First-principles data

PdNb2Se6 (No. 12), -1.5% biaxial strain in the (100) plane; r2SCAN; DOS near E_F (about ±0.2 eV): 0.160 states/eV per atom
C16H4Cl4N4 (P-1); r2SCAN+D3(BJ); cell volume per atom: 13 A^3/atom [measured: volume 12.89 Å³/atom (296 K, diffraction)]
inverse Heusler Fe2CoGe, +2% uniaxial strain along [001]; PBEsol+DMFT; largest screened d-shell local moment in the paramagnetic phase: 2.447 μB; largest equal-time local magnetic moment of any d shell: 2.675 μB
Ga2AsP (Pmc21); GW (G0W0 from HSE06); calculated energy gap: 2.0 eV [measured: Ga2AsP (alloy, F-43m): band gap 2.0 eV (300 K)]